First-principles data

According to r2SCAN, InAlO<sub>3</sub> [R3c, #161] (remark: doubtful) has a hole conductivity effective mass (directional harmonic mean) of 2.757 m_0.

At the LDA level, IrWO<sub>5</sub> [Amm2, #38] shows an electronic density of states near the Fermi level (within about 0.2 eV) of 0.251 states/eV per atom.

At the PBEsol+D3(BJ) level, KTlF<sub>4</sub> [I4/mcm, #140] shows a conduction-band effective mass of 0.70 m_0.

At the PET-OMat-S (machine-learned potential) level, Li<sub>2</sub>NiO<sub>2</sub> [Immm, #71] shows a minimum optical phonon frequency ω<sub>min</sub> at the Γ point (imaginary modes negative) of 242.4 cm^-1.

According to MACE-MPA-0 (machine-learned potential), rutile-type iron difluoride (+1.12% [110]/[001] shear strain) (remark: without LO-TO splitting) has a top zone-centre optical mode of 397 cm^-1. Experimentally, unstrained FeF2 (P42/mnm) has a highest zone-centre phonon of 496 cm⁻¹ (polarized Raman scattering at room temperature).

According to r2SCAN, K<sub>2</sub>Cr<sub>2</sub>MnO<sub>7</sub> [P2<sub>1</sub>, #4] has a calculated k-mesh bandgap (can be wider than the actual bandgap, values under 0.1 eV given as 0) of 0.42 eV.

At the PBE level, NaLaHf2O6 [Amm2] shows a mass per unit volume of 7.330 g/cm^3, a ⟨d<sub>NN</sub>⟩ of 2.141 angstrom, a lattice constant a of 8.278 angstrom, a length of lattice vector b of 5.768 angstrom, a c of 5.835 angstrom and a mean distance d<sub>avg</sub> of the 2 nearest atoms from the O site of 2.072 angstrom.

According to PBE, a two-dimensional (2D) nanosheet of ordered In<sub>0.75</sub>Ga<sub>0.25</sub>Se (in-plane uniaxial ε = +2.4%, ⊥ shortest lattice translation) (remark: doubtful) has an IP of 5.90 eV.

At the revPBE+D3(BJ) level, ordered Ge<sub>0.5</sub>Si<sub>0.5</sub>O<sub>2</sub> [I4<sub>1</sub>md, #109] shows a conduction-band effective mass of 0.33 m_0.

At the SevenNet-0 (machine-learned potential) level, BaSnTi<sub>2</sub>O<sub>6</sub> [Pmm2, #25] (remark: without LO-TO splitting) shows a top zone-centre optical mode of 759 cm^-1.

According to r2SCAN, ordered PdSi<sub>0.25</sub>Ge<sub>0.75</sub> [Pm, #6] (at p = 5 GPa) has a longest center-to-vertex distance in the Ge coordination polyhedron of 2.859 angstrom and a relative change in volume ΔV/V<sub>0</sub> of -3.200 %.

According to mBJ, YLuTa<sub>2</sub>O<sub>8</sub> [C2, #5] (-2.4% (001) biaxial strain) (remark: doubtful) has a hole conductivity effective mass (directional harmonic mean) of 2.622 m_0.